Simulation summary

P2 Ru1 Zn1 [R3m] / AM05 / density of states within about 0.2 eV of the Fermi level: 0.705 states/eV per atom / mean Fermi velocity: 3.856 10⁵ m/s
Sr2VSi3 [Fddd] / PBE / formation energy: -0.17 eV per atom
Sr2Hg4TlIn [R-3m], -3.6% uniaxial strain along [0001], other dimensions held / PBEsol / density of states within about 0.2 eV of the Fermi level: 0.437 states/eV per atom / energy relative to the unstrained cell: 7.466 meV/atom / uniaxial stress, positive in tension: -2.810 GPa
Pt2GeSi [Pmc21], +2.4% uniaxial strain along [001] / PBEsol / volume: 15.7 Å³ per atom
ordered In0.5Ga0.5Se [I222], +3.6% biaxial strain in the (001) plane / rSCAN / computed band gap: 0.42 eV
NbSi [Cmmm] / PBEsol (remark: without LO-TO splitting) / highest zone-center phonon frequency: 407 cm⁻¹
Dy1 Th1 [Pm-3m] / SevenNet-0 (machine-learned potential) (remark: not the ground state; without LO-TO splitting) / highest zone-center phonon frequency: 57 cm⁻¹
Ba2SrTi3O9 [Pmm2], +2% uniaxial strain along [010], other dimensions held / MACE-MPA-0 (machine-learned potential) / lowest optical phonon at the zone centre (negative if imaginary): -208.7 cm⁻¹
ordered In0.5Ga0.5S [P-6m2] / r2SCAN+D3(BJ) / bulk modulus: 33 GPa
Al2 N1 P1 [R3m] / PET-OMat-S+D3(BJ) (machine-learned potential) / volume: 14.8 Å³ per atom
Ge2 Sb1 Sc1 Te5 [P3m1], +1.5% shear strain between [11-20] and [0001] / rev-vdW-DF2 / hole mass (harmonic mean over directions): 0.130 m_e / energy relative to the unstrained cell: 0.674 meV/atom / shear stress: 0.491 GPa
vanadium(III) nitride (VN) [P4/nmm], at 8 GPa / GFN1-xTB (tight binding) (remark: doubtful) / volume: 7.9 Å³ per atom [experimental value: VN (Fm-3m) at ambient pressure: volume 8.77 Å³/atom (diffraction)]